{"compound": "Sr2SiO4", "space_group": "Pna2_1", "method": "DFT-HSE06", "calculated VBM–CBM gap [eV]": 6.22}
{"compound": "BaSiBr", "space_group": "I-4", "method": "DD-RSH-CAM with spin-orbit coupling", "calculated VBM–CBM gap [eV]": 2.07}
{"compound": "LaLu(BO3)2", "space_group": "P-1", "method": "DFT-r2SCAN", "calculated VBM–CBM gap [eV]": 4.91}
{"compound": "BeGeS2Cl2", "space_group": "I-42d", "method": "DFT-HSE06", "calculated VBM–CBM gap [eV]": 3.77}
{"compound": "CaHg3Ti4O12", "space_group": "Im-3", "method": "DFT-HSE06", "calculated VBM–CBM gap [eV]": 3.08}
{"compound": "NiPt3S4", "space_group": "P42/m", "method": "DFT-HSE06", "calculated VBM–CBM gap [eV]": 1.41}
{"compound": "sillimanite (Al2SiO5)", "space_group": "Pnma", "method": "DFT-HSE06", "calculated VBM–CBM gap [eV]": 7.07, "measured": "band gap 9.1 eV (single crystal, XPS valence edge plus core-level electron energy loss onset)"}
{"compound": "Lu4HfGe2O12", "space_group": "P-1", "method": "DFT-HSE06", "calculated VBM–CBM gap [eV]": 4.85}
{"compound": "RbK3Hg4Sb4Te10Se2", "space_group": "Pm", "method": "G0W0 with spin-orbit coupling", "calculated VBM–CBM gap [eV]": 1.58}
{"compound": "NO2F", "space_group": "Aea2", "method": "DFT-HSE06", "calculated VBM–CBM gap [eV]": 6.74}
{"compound": "Ge3Si4H2Se3Cl6", "space_group": "P2_1/c", "method": "r2SCAN+rVV10", "calculated VBM–CBM gap [eV]": 1.15}
{"compound": "Y3CN", "space_group": "P3m1", "method": "DFT-r2SCAN", "calculated VBM–CBM gap [eV]": 0.00}
{"compound": "CuMg2InTe4", "space_group": "I-42m", "method": "r2SCAN+rVV10", "calculated VBM–CBM gap [eV]": 1.23}
{"compound": "AgBe3AlO5", "space_group": "R3m", "method": "DFT-HSE06", "calculated VBM–CBM gap [eV]": 3.64}
{"compound": "AgGeSbS3", "space_group": "P21/c", "method": "DFT-r2SCAN", "calculated VBM–CBM gap [eV]": 1.46}
{"compound": "LaBi2Te4I", "space_group": "P3m1", "method": "DFT-HSE06", "calculated VBM–CBM gap [eV]": 1.26}